First-principles data

## orthorhombic ZnSb (Pbca)
r2SCAN results
κ<sub>ph</sub>,a (300 K, r2SCAN BTE): 2.20 W m-1 K-1
lattice thermal conductivity along the b axis at 300 K (BTE, r2SCAN): 2.74 W m-1 K-1
c-axis κ<sub>lat</sub> at 300 K from first-principles Boltzmann transport (r²SCAN): 2.71 W m-1 K-1
κ-weighted median phonon MFP (r2SCAN, BTE, 300 K): 104.0 nm
average lattice thermal conductivity κ<sub>L</sub> at 300 K without isotope scattering (Boltzmann transport equation, r2SCAN): 2.56 W m-1 K-1
relative weight of four-phonon processes in the scattering of heat-conducting phonons at 300 K (r2SCAN Boltzmann transport): 9.0 %
observed: thermal conductivity = 1.6 W/(m K) (thermoelectric material), thermal conductivity = 1.79 W/(m K) (polycrystal, 295 K, less the electrons' part, laser flash with Dulong-Petit heat capacity)

## triclinic Al<sub>2</sub>Fe<sub>3</sub>Si<sub>3</sub> (#2)
r2SCAN results
κ<sub>ph</sub>,a (300 K, r2SCAN BTE): 10.80 W m-1 K-1
lattice thermal conductivity along the b axis at 300 K (BTE, r2SCAN): 11.87 W m-1 K-1
c-axis κ<sub>lat</sub> at 300 K from first-principles Boltzmann transport (r²SCAN): 11.05 W m-1 K-1
κ-weighted median phonon MFP (r2SCAN, BTE, 300 K): 50.4 nm
average lattice thermal conductivity κ<sub>L</sub> at 300 K without isotope scattering (Boltzmann transport equation, r2SCAN): 11.47 W m-1 K-1
relative weight of four-phonon processes in the scattering of heat-conducting phonons at 300 K (r2SCAN Boltzmann transport): 3.0 %

## rhombohedral Ba<sub>6</sub>Nb<sub>4</sub>O<sub>18</sub>Sn (#166)
r2SCAN results
κ<sub>ph</sub>,a (300 K, r2SCAN BTE): 3.38 W m-1 K-1
lattice thermal conductivity along the b axis at 300 K (BTE, r2SCAN): 3.38 W m-1 K-1
c-axis κ<sub>lat</sub> at 300 K from first-principles Boltzmann transport (r²SCAN): 2.22 W m-1 K-1
κ-weighted median phonon MFP (r2SCAN, BTE, 300 K): 27.9 nm
average lattice thermal conductivity κ<sub>L</sub> at 300 K without isotope scattering (Boltzmann transport equation, r2SCAN): 3.00 W m-1 K-1
relative weight of four-phonon processes in the scattering of heat-conducting phonons at 300 K (r2SCAN Boltzmann transport): 10.0 %

## monoclinic Gd<sub>2</sub>O<sub>3</sub> (#12)
r2SCAN results
remark: without scattering by spins
κ<sub>ph</sub>,a (300 K, r2SCAN BTE): 3.03 W m-1 K-1
lattice thermal conductivity along the b axis at 300 K (BTE, r2SCAN): 3.20 W m-1 K-1
c-axis κ<sub>lat</sub> at 300 K from first-principles Boltzmann transport (r²SCAN): 2.44 W m-1 K-1
average lattice thermal conductivity κ<sub>L</sub> at 300 K without isotope scattering (Boltzmann transport equation, r2SCAN): 2.90 W m-1 K-1
largest principal value of the r2SCAN BTE lattice thermal conductivity tensor at 300 K: 3.20 W m-1 K-1
observed: Gd2O3 (Ia-3): thermal conductivity = 0.1 W/(cm K)